Crystal  Symmetry  experimental value  Functional  Remark  Result
HfRu$_{2}$Be$_{3}$  P6/mmm, #191  -  DFT (PBE)  -  bulk modulus 173 GPa
double perovskite Ba$_{2}$CaTeO$_{6}$  -  -  DFT (PBE)  -  formation energy -2.36 eV/atom
Cs$_{2}$SrF$_{4}$  I4/mmm, #139  -  DFT (r2SCAN)  -  magnetic moment 0.00 μB/atom
Co$_{3}$Be$_{4}$P  R$\bar{3}$m, #166  -  DFT (r2SCAN)  -  volume 8.7 Å³/atom
Fr$_{7}$Fe$_{2}$Cl$_{11}$  C2/m, #12  -  r2SCAN+U+rVV10  -  formation energy -1.91 eV/atom
K$_{3}$Pb$_{2}$Cl$_{8}$  P$\bar{1}$, #2  -  r2SCAN+rVV10  the magnetic order is undecided  largest atomic moment 0.18 μB; magnetisation 0.00 T; lead of parallel spins over the best other order -1 meV per magnetic atom
Tl$_{2}$SeO$_{3}$  Cmc2$_{1}$, #36  -  DFT (r2SCAN)  -  density 6.93 g/cm³; energy above competing phases 38 meV/atom; cohesive energy 3.41 eV/atom
Tl$_{2}$PbHfSe$_{4}$  C2/c, #15  volume 27.82 Å³/atom (296 K, diffraction)  r2SCAN+rVV10  -  volume 28.0 Å³/atom
Na2CaZrF8  I-4  -  PBE0  -  volume 13.2 Å³/atom
NaLaAu$_{2}$Ge$_{2}$  P$\bar{3}$m1, #164  -  DFT (PBE)  -  volume 21.6 Å³/atom
CsTlFe$_{2}$O$_{4}$  R$\bar{3}$, #148  -  r2SCAN+U  -  volume 17.4 Å³/atom
La$_{2}$YCrO$_{6}$  P2$_{1}$/c, #14  -  r2SCAN+U  -  volume 13.5 Å³/atom
Li$_{2}$PtAl  F$\bar{4}$3m, #216  -  r2SCAN+rVV10  -  formation energy -0.69 eV/atom
Rb$_{2}$CuHgBr$_{6}$  P1, #1  -  r2SCAN+rVV10  -  formation energy -1.07 eV/atom
BiCd2VO6  Cmc21  -  r2SCAN+rVV10  -  bulk modulus 109 GPa
InOCl  Pmmn, #59  -  HSEsol  -  formation energy -1.53 eV/atom
BiMn$_{4}$O$_{3}$(SeO$_{3}$)$_{3}$  P1, #1  -  r2SCAN+U  the magnetic order is undecided  largest atomic moment 4.14 μB; magnetisation 0.00 T; lead of parallel spins over the best other order -8 meV per magnetic atom
RbKBr$_{2}$  Fm$\bar{3}$m, #225  -  r2SCAN0  -  formation energy -2.00 eV/atom
RbScO$_{2}$  P6$_{3}$/mmc, #194  volume 14.63 Å³/atom (diffraction)  r2SCAN+rVV10  -  volume 14.4 Å³/atom
alpha-Fe2O3  R-3c  formation enthalpy -822.2 kJ/mol (trigonal, 293 K)  r2SCANh  -  formation energy -1.83 eV/atom
CaLaFeAs$_{4}$  Fmm2, #42  -  DFT (r2SCAN)  -  largest atomic moment 2.88 μB; magnetisation 0.00 T; size of the spin polarisation at Fermi level 0.0 %; lead of parallel spins over the best other order -410 meV per magnetic atom
calcium silicofluoride  Fm-3m, cubic  -  r2SCAN0  -  volume 15.0 Å³/atom
Mn3RhAl4  Im-3m  -  DFT (r2SCAN)  -  density 5.67 g/cm³; cohesive energy 4.16 eV/atom; states at Fermi level 0.453 per eV per atom
Gd$_{2}$MgZn  Fm$\bar{3}$m, #225  -  DFT (r2SCAN)  -  largest atomic moment 7.36 μB; magnetisation 1.80 T; size of the spin polarisation at Fermi level 0.0 %; lead of parallel spins over the best other order 5.4 meV per magnetic atom
Ag$_{2}$AuSbTe$_{3}$  Cc, #9  -  r2SCAN+rVV10  -  shear modulus 13.4 GPa; Young's modulus 35.8 GPa
YOCl  R-3m  -  optB86b-vdW  -  theoretical excess of a free layer's least direct gap over its band gap 0.35 eV; depth of a free layer's highest filled level below the vacuum's 8.07 eV; step in the vacuum level across a free layer 0.00 eV; theoretical excess of a free layer's band gap over the crystal's 0.12 eV; net moment of a free layer 0 μB per nm²
Cs$_{3}$ScSiS$_{5}$  C2/m, #12  -  hybrid DFT (HSE06)  -  volume 37.7 Å³/atom
AgInCr2Te4  I-42m  -  r2SCAN+rVV10  -  magnetic moment 1.00 μB/atom
Mg$_{2}$TiO$_{4}$  R$\bar{3}$, #148  Mg2TiO4 (Fd-3m): formation enthalpy -2165 kJ/mol (298 K)  DFT (r2SCAN)  -  formation energy -3.08 eV/atom
NaMnF$_{4}$  P2$_{1}$/c, #14  -  r2SCAN+U+rVV10  -  theoretical band gap 2.09 eV
S  P3$_{1}$21, #152  S (S8 molecular solid, Fddd): density 2.07 g/cm³ (298 K); S (S8, Fddd): cohesive energy 2.8896 eV per atom (enthalpy of atomisation at 298 K)  r2SCAN+rVV10  -  density 2.15 g/cm³; cohesive energy 3.03 eV/atom
Hf$_{2}$N  P4$_{2}$/mnm, #136  -  DFT (r2SCAN)  -  density 13.37 g/cm³; cohesive energy 7.19 eV/atom; states at Fermi level 0.40 per eV per atom